DFT results

Measurements on unstrained MgSiO3 (Pbca) find a volume of 10.39 Å³/atom (diffraction). With PET-OMat-S (machine-learned potential), we obtain for high-temperature clinoenstatite (magnesium metasilicate) (under biaxial strain of +1.5% in the (001) plane) a volume of 11.4 Å³/atom. With MACE-MPA-0 (machine-learned potential), we obtain for cubic Sn5C3 in No. 215 a volume of 20.4 Å³/atom. Experiment gives HgS (F-43m) a formation enthalpy of -53.6 kJ/mol (black, cubic). Calculations on zinc-blende mercury sulfide with r²SCAN yield an energy of formation of -0.19 eV/atom. Calculations on tetragonal Cs2SrPbCl6 in No. 123 with PBEsol+D3 yield a hole mass (harmonic mean over directions) of 0.264 m_e. Calculations on hexagonal In2SeS in No. 187 (-1.5% [11-20] uniaxial strain) with DFT-LDA yield a hole mass (harmonic mean over directions) of 0.132 m_e. Calculations on orthorhombic VNbO4 in No. 65 (-2.4% [100] uniaxial strain) with SevenNet-0 (machine-learned potential) yield a volume of 11.5 Å³/atom. Experiment gives unstrained LaAlO3 (perovskite, R-3c) a band gap of 5.6 eV. Calculations on cubic LaAlO3 in Pm-3m (+2.25% biaxial strain in the (001) plane, other dimensions held) with HSE yield a calculated smallest direct gap of 4.821 eV. With GGA-PBE, we obtain for rhombohedral Zr2MoRh3 in No. 166 (under biaxial strain of -1.5% in the (0001) plane) a lattice constant a of 5.265 Å, a lattice constant c of 12.55 Å, a density of 9.709 g/cm³, a mean distance to the nearest neighbour of 2.723 Å, a shortest distance from Zr to its first shell of neighbours of 2.998 Å and a longest distance from Zr to its first shell of neighbours of 3.197 Å. Experiment gives Co2Si (Pnma) at ambient pressure a density of 7.46 g/cm³ (X-ray). Calculations on hexagonal dicobalt silicide in No. 194 (under 10 GPa) with GGA-PBE yield a lattice constant a of 3.852 Å, a lattice constant c of 4.827 Å, a density of 7.814 g/cm³, a mean distance to the nearest neighbour of 2.287 Å and a mean distance from the Co site to its first shell of neighbours of 2.463 Å. Calculations on cubic perovskite BaMoO3 in No. 221 (under biaxial strain of -1% in the (110) plane) with MACE-MPA-0 (machine-learned potential) yield an energy relative to the unstrained cell of 1.927 meV/atom and a mean in-plane stress, positive in tension of -2.180 GPa. In experiments on Fe3Pt (Pm-3m), the volume is 14.49 Å³/atom (diffraction). Calculations on L12 Fe3Pt in No. 221 with GGA-PBEsol yield a volume of 12.4 Å³/atom. Calculations on Ti2VSnSe8 in P-3m1 with vdW-DF-cx yield a net moment of 0.09 μB/atom. Calculations on monoclinic Ge3Si3N8 in No. 5 with GGA-PBE yield a lattice constant a of 9.462 Å, a lattice constant b of 6.709 Å, a lattice constant c of 6.644 Å, a density of 4.567 g/cm³, a mean distance to the nearest neighbour of 1.779 Å and a β of the conventional cell of 134.4 °. Calculations on 1T-TiS2 in P-3m1 (+2% biaxial strain in the (0001) plane, other dimensions held) with rev-vdW-DF2 (remark: without LO-TO splitting) yield a top optical phonon of 353 cm-1. Calculations on a sheet of InGaSeTe with rSCAN (remark: doubtful) yield an electron affinity of 4.57 eV. Calculations on In4TeSeS2 in P3m1 (+1% biaxial strain in the (0001) plane) with PBE+D3(BJ) yield a strain normal to the (0001) plane of -0.755 %. With SevenNet-l3i5 (machine-learned potential), we obtain for orthorhombic SnHf2SiO8 in No. 59 a volume of 11.4 Å³/atom. Calculations on SnGeO3 in C2/m (-0.75% biaxial strain in the (001) plane) with r2SCAN+rVV10 yield a volume of 13.4 Å³/atom. With AM05, we obtain for trigonal MgCd3O4 in No. 156 (+1% strain along [0001], no Poisson relaxation) an energy relative to the unstrained cell of 0.627 meV/atom and a uniaxial stress, positive in tension of 1.488 GPa. With MACE-MPA-0+D3(BJ) (machine-learned potential), we obtain for rhombohedral LaGaAl2O6 in No. 146 a volume of 10.5 Å³/atom. With PET-OMat-S (machine-learned potential), we obtain for Ga6AlP3As4 in R3m (+3% uniaxial strain along [11-20]) a volume of 22.8 Å³/atom. When CoPt (CuAuI type, P4/mmm) is measured, the ordered moment is 1.6 μB (for Co, atomically ordered). Calculations on L11 CoPt with DFT-LDA yield a density of states within about 0.2 eV of the Fermi level of 1.057 states/eV per atom, a mean Fermi velocity of 3.990 10⁵ m/s, a spin polarisation near the Fermi level of -62.42 % and a largest spin moment on one atom of 1.817 μB. With SevenNet-l3i5 (machine-learned potential), we obtain for hexagonal CaTiN2 in No. 187 an energy of formation of -0.89 eV/atom. With HSE06@PBE, we obtain for HfSn2SiO8 in Pmmm (-2% biaxial strain in the (001) plane) a calculated smallest direct gap of 3.867 eV.